In the lab, unstrained TiSi (Pnma) shows a band gap of 0 eV (metallic, no gap).
Q: What does r2SCAN give for titanium monosilicide in Cmmm (-3.6% uniaxial strain along [001])?
A: The calculated band gap is 0.00 eV.

Q: What does PBE give for calcium fluoride in P42/mnm (+1.2% biaxial strain in the (001) plane)?
A: The strain along the (001) plane normal is -0.826 %.

Q: What does optB88-vdW give for Mo3ReS6Se2 in Cm?
A: The electronic density of states near the Fermi level (within about 0.4 eV) is 0.279 states/eV per atom.

Q: What does PBEsol give for HfVO4 in Cmmm (at 8 GPa)?
A: The magnetization M is 0.17 μB per atom.

Measurements on MnB2 (P6/mmm) find a volume of 7.93 Å³/atom (diffraction).
Q: What does PET-OMat-S (machine-learned potential) give for manganese diboride in P6/mmm?
A: The volume is 7.5 Å³/atom.

Q: What does PBE give for α-dipotassium carbonate in P63/mmc (+3% uniaxial strain along [0001], other dimensions held)?
A: The E_strained − E_unstrained is 0.805 meV per atom and the uniaxial stress (tension positive) is 0.766 GPa.

Q: What does PBEsol give for Al2ZrO5 in Cmcm?
A: The calculated minimum direct band gap is 4.941 eV.

Task: estimate the PBE result for Sn3Ge3P8 in R3.
Answer: E_form 0.19 eV per atom

Q: What does PET-OMAD-S (machine-learned potential) give for BaSrTi2O6 in Pm (+0.8% biaxial strain in the (100) plane)?
A: The volume is 12.3 Å³/atom.

Task: estimate the PBEsol result for LaRu3As2 in P6/mmm.
Answer: lattice constant a 5.655 Å, lattice parameter c 3.705 Å, theoretical density 9.580 g/cc, mean nearest-neighbour (NN) spacing 2.602 Å, minimum first-shell distance around La 3.265 Å and d_max from La to its first coordination shell 3.705 Å

Q: What does PBEsol give for ordered Sc0.25In0.25Al0.5N in I-4 (-2.4% uniaxial strain along [001])?
A: The static k value is 10.9.

Task: estimate the PET-OMat-S (machine-learned potential) result for Sr3TiMoO7 in I4mm (+3% biaxial strain in the (100) plane, other dimensions held).
Answer: E_strained − E_unstrained 21.68 meV per atom and average in-plane stress (tensile positive) 7.759 GPa

Task: estimate the revPBE result for ordered NaCuSe0.5Te0.5 in P4mm (remark: doubtful: it includes the strain energy of another functional's geometry).
Answer: E_form -0.47 eV per atom

Task: estimate the PBE+D4 result for CaHg5 in F-43m.
Answer: volume 25.7 Å³/atom

Q: What does PBE give for wurtzite BAs in P63mc?
A: The energy difference ΔE with respect to the zincblende phase is 9.63 meV per atom.

Q: What does PBE0 give for K2CuSb in Cmcm?
A: The calculated minimum direct band gap is 2.615 eV.

Task: estimate the PET-OMAD-S (machine-learned potential) result for NiSnAs2 in R3m (+2% uniaxial strain along [11-20]).
Answer: volume 22.4 Å³/atom

Task: estimate the rigid-ion Morse (force field) result for MnZnTi2O6 in R3.
Answer: volume 10.8 Å³/atom

Q: What does MACE-MPA-0 (machine-learned potential) give for Zr2TiVSi4 in Pmm2 (at 12 GPa)?
A: The volume is 15.0 Å³/atom.

Q: What does PBEsol give for Fe3Co3PtNi5 in Pm?
A: The magnetization M is 1.36 μB per atom.

Q: What does PBEsol give for ordered HgSe0.8Te0.2 in I-4m2?
A: The volume is 30.1 Å³/atom.

Experiment gives Ag (Fm-3m) a volume of 17.05 Å³/atom (293 K, diffraction).
Q: What does GFN1-xTB (tight binding) give for Ag in Fm-3m?
A: The volume is 18.9 Å³/atom.

Q: What does PBEsol give for Ni4TiSiO8 in F-43m (+1.6% uniaxial strain along [001], other dimensions held)?
A: The largest local magnetic moment (spin contribution) is 1.517 μB, the E_strained − E_unstrained is 2.282 meV per atom and the uniaxial stress (tension positive) is 4.687 GPa.

Task: estimate the PBEsol result for ZrTaC2 in R-3m (-1% uniaxial strain along [0001]).
Answer: lattice constant a 3.216 Å, lattice parameter c 15.64 Å, theoretical density 10.53 g/cc, mean nearest-neighbour (NN) spacing 2.249 Å, minimum first-shell distance around Ta 2.229 Å and d_max from Ta to its first coordination shell 2.229 Å

Q: What does PBEsol give for K2GeAs2 in Ibam (+3% biaxial strain in the (001) plane) (remark: doubtful)?
A: The electron effective mass m* is 1.05 m_0.

Q: What does PBEsol give for FePtNi6 in Pmm2 (+1.5% biaxial strain in the (001) plane)?
A: The magnetization M is 0.86 μB per atom.

Task: estimate the PBE result for ordered Sn1.5Ge2.5C in Imm2 (+3% biaxial strain in the (001) plane).
Answer: volume 22.6 Å³/atom

Task: estimate the PBE+U result for Tl2CoCrF7 in Imma.
Answer: lattice constant a 7.678 Å, b-axis length 11.14 Å and lattice parameter c 8.363 Å

When unstrained VFe (Pm-3m) is measured, the saturation moment per atom is 0.41 μB (saturation magnetisation).
Q: What does revPBE give for B2 VFe (-0.5% biaxial strain in the (001) plane)?
A: The magnetization M is 0.40 μB per atom.

Q: What does LDA give for ordered InGa0.5Al0.5O3 in Cm?
A: The electron effective mass m* is 0.23 m_0.

In experiments on YP (Fm-3m), the volume is 22.57 Å³/atom (diffraction).
Q: What does LDA give for rocksalt yttrium phosphide in Fm-3m?
A: The volume is 21.5 Å³/atom.

Q: What does PBE+D3(BJ) give for TiMo2VTe8 in Pm (-2.4% biaxial strain in the (001) plane)?
A: The electronic density of states near the Fermi level (within about 0.4 eV) is 0.518 states/eV per atom, the E_strained − E_unstrained is 14.07 meV per atom and the average in-plane stress (tensile positive) is -3.338 GPa.